Computed values

When SnZnCu2Te2Se2 (space group P1) is calculated with DFT (r2SCAN), the enthalpy of formation is -0.36 eV per atom.
When an Ag interstitial in cadmium beryllium selenide (Cd3BeSe4) (space group P-43m) is calculated with r2SCAN+rVV10, the M_tot(host cell + one Ag atom) − M_tot(host cell) is 0.00 μ_B.
When Ga8SbAs7 (space group F-43m) is calculated with G0W0 with spin-orbit coupling, the calculated electronic band gap is 0.84 eV.
We ran r2SCAN, without spin-orbit coupling, over all directions on InAlO3 (space group P63/mmc) and found that its conduction-band effective mass is 0.30 m₀.
We ran DFT (r2SCAN) on strontium thulium bismuth oxide (Sr2TmBiO6) (space group P21/c) and found that its crystal density is 7.40 g/cm3 and its decomposition energy ΔE_d (compound minus competing phases) is -53 meV/atom.
When tetragonal zinc diphosphide is calculated with DFT (r2SCAN), the crystal density is 3.59 g/cm3, the decomposition energy ΔE_d (compound minus competing phases) is -122 meV/atom and the E_coh is 3.08 eV per atom. When it is measured, the density is 3.51 g/cm³ (tetragonal).
When weberite-type AlZnAg2F7 is calculated with DD-r2SCANH with spin-orbit coupling, the calculated electronic band gap is 6.47 eV.
When iron gallium selenide (FeGa2Se4) (space group P-42m) is calculated with DFT (r2SCAN), the minimum anti-site pair energy is 0.27 eV.
When PrCrO3 (space group Pnma) is calculated with r2SCAN+rVV10 (remark: 4f moments left out), the largest site-resolved magnetic moment is 2.33 μ_B, the magnetic polarization J is 0.00 T and the energy of the lowest non-ferromagnetic order relative to the ferromagnetic state is -70 meV per magnetic atom. In experiments on it, the ordered moment is 2.46 μB (for Cr, 4.2 K).
We ran r2SCAN+rVV10 on Cu8Mg16In7MoSe32 (space group P1) and found that its crystal density is 4.49 g/cm3, its decomposition energy ΔE_d (compound minus competing phases) is 85 meV/atom, its E_coh is 3.63 eV per atom and its total DOS at the Fermi energy is 0.00 per eV per atom.
When monoclinic lithium metavanadate is calculated with derived from HSE06, and from the study of self-trapping (r2SCAN+rVV10, with the carrier's self-interaction removed), with any spin-orbit correction, the calculated energy gap, corrected for any spin-orbit coupling, minus the depth of the self-trapped hole (STH) state measured from the VBM is 2.40 eV.
When marcasite-type ruthenium diantimonide is calculated with r2SCAN+rVV10, the crystal density is 8.97 g/cm3 and the E_coh is 4.39 eV per atom. Measurements on it find a density of 9.18 g/cm³ (loellingite, 298 K).
We ran r2SCAN+U+rVV10 on Mo3CoSb4O4F36 (space group P1) and found that its rigidity modulus is 11 GPa and its Young modulus is 26 GPa.
When Mg4TeSe3 (space group R3m) is calculated with r2SCAN+U, scaled to measurement, the Mn²⁺ emission energy (r2SCAN+U) is 2.39 eV.
We ran hybrid DFT (HSE06) on silver indium fluoride (Ag2InF6) (space group P42/mnm) and found that its total magnetic moment per atom is 0.11 μB/atom.
When hexagonal zirconium(II) oxide is calculated with r2SCAN+rVV10, the enthalpy of formation is -2.97 eV per atom.
When the (110) surface of PdAg2S (space group Cmcm) is calculated with RPBE, the WF is 4.09 eV.
When the Mg-Al compound Mg3Al2 (space group P4132) is calculated with DFT (r2SCAN), the total magnetic moment per atom is 0.00 μB/atom.
We ran DFT (r2SCAN) on the (02-21) surface of hafnium zirconium oxide (HfZr3O) (space group R-3) and found that its surface formation energy is 2.03 J/m².
When Mg3WO6 (space group P21/c) is calculated with DFT (r2SCAN), the enthalpy of formation is -2.72 eV per atom.
We ran r2SCAN+rVV10 on KAg2AsO4 (space group I-42m) and found that its crystal density is 5.47 g/cm3, its decomposition energy ΔE_d (compound minus competing phases) is -15 meV/atom and its E_coh is 3.89 eV per atom.
When orthorhombic silicon monophosphide (space group Cmc21) is calculated with r2SCAN+rVV10, the volume is 20.7 Å^3/atom. In the lab, SiP (Cmc21) shows a volume of 20.64 Å³/atom (293 K, diffraction).
When Ca3BN3 (space group P4/mmm) is calculated with hybrid DFT (HSE06), the volume is 14.7 Å^3/atom. In the lab, Ca3BN3 (P4/mmm) shows a volume of 14.78 Å³/atom (diffraction).
When the Sr-Au-In compound SrAuIn (space group Pnma) is calculated with r2SCAN+rVV10, from the elastic constants, the longitudinal sound velocity v_l (polycrystalline average) is 3.21 km s⁻¹, the polycrystalline transverse sound velocity is 1.61 km s⁻¹ and the elastic Debye temperature is 179 K.